Pb5(PO4)3Cl (P63/m): theory against experiment

### Lattice constant c
| source | value | notes |
|---|---|---|
| r2SCAN0 | 7.293 Å | calculated |
| DFT (r2SCAN) | 7.312 Å | calculated |
| DFT (PBEsol) | 7.276 Å | calculated |
| revPBE+D3 | 7.335 Å | calculated |
| hybrid DFT (HSE06) | 7.337 Å | calculated |
| HSEsol | 7.25 Å | calculated |
| PBE0 | 7.332 Å | calculated |
| HSE06+D3 | 7.257 Å | calculated |
| DFT (LDA) | 7.188 Å | calculated |
| r2SCANh | 7.303 Å | calculated |
| RPBE | 7.522 Å | calculated |
| DFT (PBE) | 7.382 Å | calculated |
| revPBE | 7.478 Å | calculated |
| PBE+D3 | 7.322 Å | calculated |
| experiment | 7.351 Å | pyromorphite, synthetic |
| experiment | 7.341 Å | diffraction |

### Volume
| source | value | notes |
|---|---|---|
| DFT (PBEsol) | 14.97 Å³/atom | calculated |
| DFT (LDA) | 14.34 Å³/atom | calculated |
| DFT (r2SCAN) | 15.2 Å³/atom | calculated |
| revPBE+D3 | 15.3 Å³/atom | calculated |
| hybrid DFT (HSE06) | 15.49 Å³/atom | calculated |
| PBE0 | 15.45 Å³/atom | calculated |
| r2SCAN+rVV10 | 14.88 Å³/atom | calculated |
| r2SCAN+D3 | 14.95 Å³/atom | calculated |
| DFT (PBE) | 15.88 Å³/atom | calculated |
| RPBE | 16.88 Å³/atom | calculated |
| BLYP | 16.59 Å³/atom | calculated |
| HSEsol | 14.83 Å³/atom | calculated |
| PBE+D3 | 15.26 Å³/atom | calculated |
| r2SCAN0 | 15.07 Å³/atom | calculated |
| experiment | 15.14 Å³/atom | diffraction |